Calculated properties

We ran DFT (LDA) on NbSiSb (P4/nmm) and found that its density of states N(E) averaged over approximately E$_{F}$ ± 0.2 eV is 0.199 states/eV per atom. We ran DFT (LDA) on CsBrF$_{2}$ (Pnnm) and found that its ΔE$_{f}$ is -2.02 eV atom⁻¹. We ran BEEF-vdW on Ag$_{2}$PtNiO$_{4}$ (P2/m) (+3% [010] uniaxial strain, lateral dimensions fixed) and found that its softest optical mode frequency at q = 0 (negative if unstable) is 20.47 cm-1. When AlNbO$_{4}$ (aluminum orthoniobate) (Pnc2) ([100] axis strained uniaxially by +2.4%) is calculated with DFT-HSE06, the maximum first-shell Al–neighbour separation r$_{max}$ is 1.987 Å and the mean ε$_{trans}$ is -0.579 %. We ran DFT-r2SCAN on CdAlLa$_{2}$ (P4/mmm) (lattice parameters set to La$_{2}$InCd values) and found that its softest optical mode frequency at q = 0 (negative if unstable) is 70.97 cm-1. We ran DFT-HSE06 on InCuNiZr (F$\bar{4}$3m) and found that its theoretical band gap is 0.00 eV. We ran DFT-PBEsol on ZrGe2 (Fddd) and found that its softest optical mode frequency at q = 0 (negative if unstable) is 96.15 cm-1. We ran DFT-HSE06 on Al$_{2}$Pt$_{2}$LaMg (P$\bar{3}$m1) (remark: doubtful: it includes the strain energy of another functional's geometry) and found that its ΔE$_{f}$ is -1.08 eV atom⁻¹. When Zn$_{3}$Mg$_{2}$S$_{2}$Se$_{3}$ (R3m) is calculated with DFT-r2SCAN, the calculated density is 3.987 g cm⁻³, the ⟨d$_{NN}$⟩ is 2.423 Å, the unit-cell edge length a is 4.000 Å, the lattice constant c is 49.21 Å and the mean distance between the magnesium site and the 4 closest atoms is 2.488 Å. As measured, unstrained HfSe2 (1T, P-3m1) has a smallest direct gap of 2.02 eV (reflectivity). When 1T-HfSe2 (P-3m1) (+3.6% shear strain between [1-100] and [11-20]) is calculated with r2SCAN+D3(BJ), the theoretical smallest direct gap is 1.520 eV. When ZnMgBa$_{2}$Ge$_{2}$ (P$\bar{4}$m2) is calculated with r2SCAN+SOC (remark: doubtful: it includes the strain energy of another functional's geometry), the mixing energy relative to BaMgGe and BaZnGe in the P4/nmm structure is 7.563 meV/atom. When MgMoRuIr (F-43m) (on the lattice of MgTaRuIr) is calculated with DFT-PBEsol, the theoretical band gap is 0.00 eV.